Simulation summary

| compound | symmetry | case | observed | method | remark | result |
|---|---|---|---|---|---|---|
| ZrPtSi | Pnma | - | - | PBEsol | without LO-TO splitting | maximum zone-center phonon frequency (no LO-TO splitting) 388 cm-1 |
| CaNi2Si2 | I4/mmm | - | - | MACE-MPA-0 (machine-learned potential) | - | atomic volume 15.5 Å3/atom |
| B2 RhAl | Pm-3m | - | - | LDA | - | calculated band gap 0.00 eV |
| Ti₂WTa | F4̄3m, cubic | - | - | r²SCAN | doubtful | K0 177 GPa |
| c-boron nitride | - | +0.5% isotropic strain within the (111) plane | BN (hexagonal (h-BN), P63/mmc): smallest direct gap 6.45 eV (film, doped, 300 K, photocurrent excitation spectroscopy) | HSE06@PBE | - | calculated minimum vertical band gap 10.51 eV |
| WTa | Pm3̄m, cubic | 1/1 SL | - | PBEsol | - | density 18.34 g/cm³; mean nearest-neighbour distance 2.779 angstrom; lattice parameter a 3.209 angstrom; mean bond length at the W site for 8-fold coordination 2.779 angstrom; mean bond length at the Ta site for 8-fold coordination 2.779 angstrom |
| Mo | Im-3m | - | - | PBEsol | - | conduction-electron mean free path at 300 K 12.66 nm |
| hafnium silicon telluride | P4/nmm, tetragonal | - | volume 21.84 Å³/atom (diffraction) | LDA | - | atomic volume 20.3 Å3/atom |
| copper | - | - | volume 11.81 Å³/atom (diffraction) | MACE-MPA-0 (machine-learned potential) | - | atomic volume 12.1 Å3/atom |
| AlCoCu2 | P4mm | - | - | PBEsol | - | net magnetic moment μ 0.05 μB per atom |
| cubic boron arsenide | F4̄3m, cubic | - | smallest direct gap 4.12 eV (298 K, ellipsometry) | PBEsol | - | calculated minimum vertical band gap 3.258 eV |
| NaCl-type strontium sulphide | - | biaxially strained by +1.5% in the (001) plane, cell otherwise fixed | - | SevenNet-0 (machine-learned potential) | - | E_strained − E_unstrained 4.562 meV per atom; mean in-plane stress σ∥ (positive = tensile) 1.669 GPa |
| tetragonal lead titanium oxide | - | P = 5 GPa | PbTiO3 (perovskite, P4mm) at ambient pressure: Poisson's ratio 0.2 (ceramic, approximate); PbTiO3 (tetragonal, P4mm) at ambient pressure: C44 69 GPa; PbTiO3 (P4mm) at ambient pressure: Debye temperature 337 K (polycrystal, calorimetric, specific heat) | PET-OMAD-S (machine-learned potential) | - | elastic tensor component C44 62.33 GPa; Poisson's ratio from the Hill-averaged bulk and shear moduli 0.295; vL (polycrystal) 5.255 km/s; polycrystalline transverse sound velocity 2.836 km/s; Debye temperature from elastic constants 412.6 K |
| SnMg₈Si₃ | Pm3̄m, cubic | - | - | r²SCAN | doubtful: it includes the strain energy of another functional's geometry | enthalpy of mixing ΔH_mix from the Fm3̄m end members Mg₂Si and Mg₂Sn 16.92 meV per atom |
| NiMo₃ | Pm3̄m, cubic | - | - | PBEsol | - | calculated band gap 0.00 eV |
| zinc-blende beryllium sulphide | - | +0.8% strain applied along the [111] axis | - | LDA | - | atomic volume 13.9 Å3/atom |